BiYCaSrO6 (No. 2)
functional: HSE06
calculated Eg (direct): 4.05 eV

Sc4YLa3O12 (No. 6)
functional: HSE06
calculated Eg (direct): 5.92 eV

β-lead(II) oxide
functional: HSE06
calculated Eg (direct): 3.16 eV
experiment: PbO (P4/nmm): smallest direct gap 2.84 eV (300 K, optical absorption)

NiGe(BO3)2 (R-3)
functional: HSE06
calculated Eg (direct): 5.86 eV
ρ: 4.82 g/cm³
energy relative to the most stable decomposition products: 3 meV per atom

Cu2GeTeS2 (No. 36)
functional: HSE06
calculated Eg (direct): 1.34 eV
bandgap calculated with spin–orbit coupling (SOC): 0.99 eV

thortveitite-type In2Ge2O7 (C2/m)
functional: HSE06
calculated Eg (direct): 3.82 eV
experiment: band gap 4.43 eV

BiAuO2 (Cmcm)
functional: r2SCAN
calculated Eg (direct): 1.49 eV

perovskite lanthanum rhodate
functional: HSE06
calculated Eg (direct): 2.14 eV
experiment: band gap 1.6 eV (perovskite, approximate value)

clinopyroxene CaZnGe2O6 (C2/c)
functional: HSE06
calculated Eg (direct): 4.60 eV

FeCd6O8 (No. 139)
functional: HSE06
calculated Eg (direct): 1.38 eV

Ba2ZnSb2 (Ibam)
functional: HSE06
calculated Eg (direct): 0.99 eV
bandgap calculated with spin–orbit coupling (SOC): 0.57 eV

Y3LaO6 (No. 206)
functional: HSE06
calculated Eg (direct): 5.57 eV